Sc₂YN₃ (I4/mmm) by PBEsol -> volume 12.3 A^3/atom
B2NP (Cmm2) by optB88-vdW -> volume 13.0 A^3/atom
Hf4TiN5 (I4/mmm) by PBEsol -> volume 11.0 A^3/atom
Ti₄CN₃ (R-3m), +1.5% (0001) biaxial strain by PBEsol -> volume 9.6 A^3/atom
Rb3CuO2 (P21/c) by PBEsol -> volume 23.2 A^3/atom; vs experiment: volume = 23.79 Å³/atom (diffraction)
Zn₂CdMgO₄ (R3m), +1.5% (0001) biaxial strain by PBE -> volume 13.7 A^3/atom
Zn₂CdO₃ (P6₃mc) by MACE-MPA-0 (machine-learned potential) -> volume 13.8 A^3/atom
AlInO₃ (P6₃/mmc), +0.75% (0001) biaxial strain by LAK -> volume 11.2 A^3/atom
Cd₅S₂SeTe₂ (I-4m2) by SevenNet-l3i5 (machine-learned potential) -> volume 30.7 A^3/atom
HgSiN₂ (P3m1), -1.2% (11-20) biaxial strain by PBE -> volume 12.5 A^3/atom
Ni₃CoTi₄Si₄ (Pm), +1% (001) biaxial strain by MACE-MPA-0 (machine-learned potential) -> volume 13.4 A^3/atom
Ir2B3 (C2/m), +0.75% uniaxial strain along [001] by r²SCAN -> volume 10.2 A^3/atom
platinum(IV) sulfide (P-3m1), +1% (0001) biaxial strain by PET-MAD-S 1.6+D3(BJ) (machine-learned potential) (remark: doubtful: it relaxed to a cell whose proportions differ from the given one's by over 8%) -> volume 18.6 A^3/atom; vs experiment: unstrained PtS2 (P-3m1): volume = 18.26 Å³/atom (diffraction)
Pt3CoGeSi3 (Pm), at 16 GPa by optB88-vdW -> volume 13.9 A^3/atom
AlGa₂InSb₄ (P1), P1 configuration, 56% heteroatomic pairs by MACE-MPA-0 (machine-learned potential) -> volume 31.3 A^3/atom
GaInAs₂ (R-3m), -1.6% (0001) biaxial strain by PBE+D4 -> volume 20.7 A^3/atom
BiCd₃NAs₂ (P-6m2) by LDA -> volume 25.2 A^3/atom
PbBeSeS (Pmm2) by PBEsol -> volume 23.8 A^3/atom
K2VTa6O18 (C2/m) by PBE+U -> volume 15.4 A^3/atom
PtNi (P3m1), NSP calculation by revPBE -> volume 13.8 A^3/atom
Co₆FeMn (P4/mmm), -1.2% (100) biaxial strain by MEAM (force field) -> volume 11.1 A^3/atom
L12 Pt₃Mn (Pm-3m) by optB88-vdW -> volume 15.2 A^3/atom; vs experiment: volume = 14.83 Å³/atom (diffraction)
gallium(II) selenide (C2/m) by rev-vdW-DF2 -> volume 24.9 A^3/atom; vs experiment: GaSe (P63/mmc): volume = 24.13 Å³/atom (diffraction)
WHfO₅ (Cc) by vdW-DF -> volume 13.0 A^3/atom